Hf4ZrSe8Te2 (P3m1), neutral Hf vacancy (site 2 of 4), 45-atom cell
functional: HSE06+D3(BJ)
DOS within ~0.4 eV of E_F: 0.091 states/eV per atom

AsRhSc (Pnma), (001) slab, 3.7 Å thin film
functional: r2SCAN
DOS within ~0.2 eV of E_F: 0.522 states/eV per atom

BiHfZr (I4mm)
functional: PBEsol
DOS within ~0.4 eV of E_F: 0.737 states/eV per atom

CuInSiTe4 (I-4), Mn_{Cu}, on 1 of 5 sublattice sites
functional: r2SCAN
unit-cell parameter a: 6.329 Å
lattice constant c: 11.33 Å
mean distance between the dopant and its 4 nearest neighbours: 2.720 Å
change in average atomic volume: 2.439 %

Hf4AuSnN2 (P-6m2), (11-20) surface, 4.8 Å film
functional: SevenNet-l3i5 (machine-learned potential)
surface energy γ: 1.23 J m-2

RbLiPbCl6 (P312)
functional: PBEsol
static dielectric constant ε_0: 6.6

AuBi5Ca8 (I-4), Na_{Ca} (site 1 of 2), doped with 6.25% sodium
functional: r2SCAN
unit-cell parameter a: 9.578 Å
lattice constant c: 9.603 Å
mean distance between the dopant and its 9 nearest neighbours: 3.469 Å
change in average atomic volume: -0.186 %

B4CaV (P6/mmm), (11-20) slab, 4.5 Å thin film
functional: r2SCAN
surface energy γ: 2.38 J m-2

AgLa2Ni2 (P4/mbm), (101) slab, 6.8 Å thin film
functional: PBEsol
surface energy γ: 1.19 J m-2

Al9Mo3Ti4 (P4/mmm), Mg_{Ti} (site 2 of 3), on 1 of 8 sublattice sites
functional: r2SCAN
energy of substitution: 0.95 eV

AsCaLaSe (R3m), (11-20) slab, 6.4 Å thin film
functional: optB88-vdW
ionisation energy: 3.57 eV

SZr (P4/nmm), Ag_{Zr}, on 1 of 16 sublattice sites
functional: r2SCAN
DOS within ~0.4 eV of E_F: 0.512 states/eV per atom

CdHgSe4Zn2 (P1), neutral v_{Se} (next to 1 Hg and 3 Zn), 32 atoms/cell
functional: r2SCAN
mean radial shift ⟨Δr⟩ of the defect's first neighbours (negative if inward): -0.075 Å
maximum host-atom displacement: 1.867 Å

SrV2O6 (C2/c), (001) surface, 8.4 Å film
functional: HSE06
ionisation energy: 7.69 eV

GeO2SnSr6 (Imm2)
functional: vdW-DF-cx
theoretical band gap: 0.00 eV

cubic CdCl3Cs
functional: r2SCAN
unit-cell parameter a: 5.258 Å
experiment: a = 5.2 Å (diffraction)

Mg5Sc3 (Cmmm), neutral v_{Sc} (8-fold site), 32 atoms/cell
functional: r2SCAN
mean radial shift ⟨Δr⟩ of the defect's first neighbours (negative if inward): -0.215 Å
maximum host-atom displacement: 0.279 Å

ScRuNiSi2 (I-4m2)
functional: r2SCAN+rVV10
DOS within ~0.4 eV of E_F: 0.430 states/eV per atom

Ru2CoAl3 (P4/mmm), (101) surface, 11.1 Å film
functional: r2SCAN
work function φ: 4.13 eV

Ac2O3 (P-3m1)
functional: DSH
theoretical largest energy gap near the Fermi level: 6.122 eV
theoretical occupied-unoccupied gap: 6.122 eV

As2Ni4Sc (P4_2/mnm), (001) slab, 9.3 Å thin film
functional: r2SCAN+SOC
work function φ: 4.52 eV

Cd5HgS2Te4 (P3m1), As_{Te} (site 4 of 4), on 1 of 12 sublattice sites
functional: PBE0
remark: doubtful: a missing or small moment may come from starting with too little spin, or none
net spin magnetization integrated over the cell: 0.000 μ_B
largest on-site spin moment: 0.000 μ_B

GaPOS3 (P1), neutral O vacancy, 36-atom cell
functional: DD-PBE0
theoretical largest energy gap near the Fermi level: 3.870 eV
theoretical occupied-unoccupied gap: 3.870 eV

Hf2N4NbV (P3m1), O_{N} (next to 3 Nb and 3 V), on 1 of 16 sublattice sites
functional: r2SCAN
DOS within ~0.4 eV of E_F: 0.373 states/eV per atom